Calculated properties

Within DFT (PBEsol), Na5Ga2 (space group R-3m) is found to have an average volume per atom of 25.4 Å^3/atom.

Within SevenNet-0 (machine-learned potential), La3As2O (space group Immm) is found to have an average volume per atom of 25.7 Å^3/atom.

Within PET-OMAD-S (machine-learned potential), ordered Mg0.25Hg0.75S0.5Te0.5 (space group R3m, #160) is found to have an average volume per atom of 29.0 Å^3/atom.

YSc2In2N5 (space group Cm) was studied in r2SCAN meta-GGA, where its average volume per atom equals 12.5 Å^3/atom.

Within r2SCAN meta-GGA, CuLaSb (space group I4_1md, #109) is found to have an average volume per atom of 24.9 Å^3/atom.

ordered Ge0.375Si0.625 (space group I-42m, #121) was studied in DFT-LDA, where its average volume per atom equals 20.6 Å^3/atom.

Experiment gives unstrained HgSe (F-43m) a volume of 28.07 Å³/atom (diffraction). zinc-blende mercury selenide (space group F-43m, #216) (-1% biaxial strain in the (110) plane) was studied in Stillinger-Weber (force field), where its average volume per atom equals 27.9 Å^3/atom.

TaCu3S2Te2 (space group Cmm2, #35) (-1.5% uniaxial strain along [010]) was studied in r2SCAN meta-GGA, where its average volume per atom equals 23.3 Å^3/atom.

ordered ZrTa2.5Nb0.5O6 (space group P1, #1) was studied in DFT (PBEsol), where its average volume per atom equals 13.8 Å^3/atom.

BeAg2SiTe4 (space group I-4) was studied in LAK, where its average volume per atom equals 29.8 Å^3/atom.

Within HSE06 hybrid DFT, TiTa3V2N6 (space group R32) is found to have an average volume per atom of 9.6 Å^3/atom.

Within HSE12, CdTlCl (space group P4/nmm) is found to have an average volume per atom of 31.3 Å^3/atom.

Within r2SCAN meta-GGA, RbFe2As2 (space group I4/mmm) is found to have an average volume per atom of 20.4 Å^3/atom.

Within r2SCAN meta-GGA, K2ZrTaO6 (space group Fm-3m) is found to have an average volume per atom of 13.7 Å^3/atom.

ordered LaSn0.5Si1.5Sb (space group Fmmm, #69) was studied in r2SCAN meta-GGA, where its average volume per atom equals 24.2 Å^3/atom.

Measurements on unstrained Mg3BN3 (P63/mmc) find a volume of 12.46 Å³/atom (diffraction). Mg3BN3 (space group P4/mmm) (+3% biaxial strain in the (001) plane) was studied in PET-OMat-S (machine-learned potential), where its average volume per atom equals 11.4 Å^3/atom.

Within MS1, TiAg2BeS4 (space group I-42m, #121) is found to have an average volume per atom of 20.4 Å^3/atom.

CrB-type scandium monosilicide was studied in HISS, where its average volume per atom equals 17.8 Å^3/atom.

MoGaO4F (space group P4/nmm, #129) (at 8 GPa) was studied in r2SCAN meta-GGA, where its average volume per atom equals 12.2 Å^3/atom.

Within DFT (PBEsol), Zr3Sb2O3 (space group Cmcm, #63) is found to have an average volume per atom of 20.3 Å^3/atom.

Within r2SCAN meta-GGA, CuSc3O6 (space group P-1, #2) is found to have an average volume per atom of 10.8 Å^3/atom.

ZnHg3PbTe5 (space group R3m, #160) was studied in PET-OMAD-S (machine-learned potential), where its average volume per atom equals 35.3 Å^3/atom.

Within r2SCAN meta-GGA, SrBaH3Br (space group C2/m, #12) is found to have an average volume per atom of 19.9 Å^3/atom.

Experimentally, BaAl2Si2O8 (P21/c) has a volume of 14.35 Å³/atom (diffraction). Within DFT (PBEsol), barium aluminosilicate (space group P-3, #147) is found to have an average volume per atom of 14.6 Å^3/atom.